NbSe2 (niobium diselenide) (P6_3/mmc), point defect V_Se^{0}, calculated in a cell of 24 atoms; GFN1-xTB (tight binding); near-Fermi-level density of states (DOS, window half-width ≈ 0.4 eV) 0.979 states/eV per atom
Mo2WS3Se3 (Cm); r2SCAN+rVV10; theoretical widest gap in the density of states around E_F 0.924 eV; theoretical HOMO-LUMO energy gap ΔE_HL 0.924 eV
BeBr2 (Ibam), B substituting for Be, 25% B; RPBE+D3; total magnetic moment per cell 1 μB; highest spin moment of any atom 0.153 μB
ZnAg3, (111) film, thickness ~9 Å, Sn replacing the outermost Ag atoms; DFT-PBEsol; average nearest-neighbor distance 2.765 Å; thickness between the outermost atoms 7.536 Å; d_NN between a substituted site and the rest of the film 2.863 Å
SnHf2SiO8 (P-1); mBJ; theoretical bandgap 4.6 eV
NiGe (nickel germanide), (100) film, thickness ~8 Å, Al replacing the outermost Ge atoms; DFT-PBEsol; near-Fermi-level density of states (DOS, window half-width ≈ 0.2 eV) 0.564 states/eV per atom
AlScYN3 (P2/m); MACE-MPA-0 (machine-learned potential); modulus of rigidity (Hill average) 109.8 GPa; aggregate Young's modulus Y (VRH) 273.8 GPa; highest Γ-point phonon frequency of the simulation cell 643.9 cm-1; Poisson's ratio ν_H in the Hill approximation 0.247; longitudinal sound velocity v_l (polycrystalline) 8.217 km/s; aggregate shear-wave velocity V_S 4.766 km/s
NbO (niobium monoxide) (Pm-3m), (110) face, thickness t = 13.8 Å; DFT-PBE; near-Fermi-level density of states (DOS, window half-width ≈ 0.2 eV) 0.557 states/eV per atom
HfO2 (hafnium oxide) (Pca2_1), (100) face, thickness t = 10.4 Å; DFT (LDA); electron affinity (EA) 3.3 eV [observed: HfO2 (phase not stated): electron affinity 2.5 eV]
diamond cubic Si (Fd-3m); DFT-PBE; volume 21 A^3/atom [observed: volume 20.02 Å³/atom (diffraction)]
ZrTi5CrN7 (I4mm); DFT-PBEsol; cell parameter a 3.017 Å; cell length c 29.62 Å
Y4AsPSe3 (P-6m2); PET-MAD-S 1.6 (machine-learned potential); highest Γ-point phonon frequency of the simulation cell 248.1 cm-1
BP (boron phosphide) (P6_3/mmc), sheet, 3-layer-thick film; DFT (LDA); electron affinity (EA) 5.3 eV
Cd4Te3Se (P-43m); DFT-PBE; modulus of rigidity (Hill average) 13.63 GPa; aggregate Young's modulus Y (VRH) 36.48 GPa; CdTe–CdSe mixing energy (F-43m endmembers as reference) 9.633 meV atom⁻¹; Poisson's ratio ν_H in the Hill approximation 0.338; longitudinal sound velocity v_l (polycrystalline) 3.192 km/s; aggregate shear-wave velocity V_S 1.578 km/s
CuCoGe2(100) (Pmn2_1), thickness t = 8.7 Å; PET-OMat-S (machine-learned potential); surface energy γ 1.3 J/m2
Ge3SiO8 (R-3), point defect Ga_Ge, 1/6 substitution; HSE06+D3(BJ) (remark: doubtful: the moment doesn't fit the electron count, so bands are partly filled on this k-mesh); theoretical widest gap in the density of states around E_F 3.415 eV; theoretical HOMO-LUMO energy gap ΔE_HL 0.000 eV; total magnetic moment per cell 0.501 μB; highest spin moment of any atom 0.047 μB